First-principles data

At the DFT-r2SCAN level, Mn3Co20B6 (Fm-3m) shows an elastic shear modulus of 109 GPa and a tensile modulus of 277 GPa. At the DFT-r2SCAN level, Pt12Si5 (I4/m) shows a magnetic moment of 0.00 μB/atom. At the r2SCAN+rVV10 level, tetragonal InTe shows a volume per atom of 32.2 Å3/atom. Experiment gives InTe (Fm-3m) a volume of 29.22 Å³/atom (diffraction). According to r2SCAN+rVV10, Tl4SeI2 (Pbam) has a compression modulus of 16 GPa.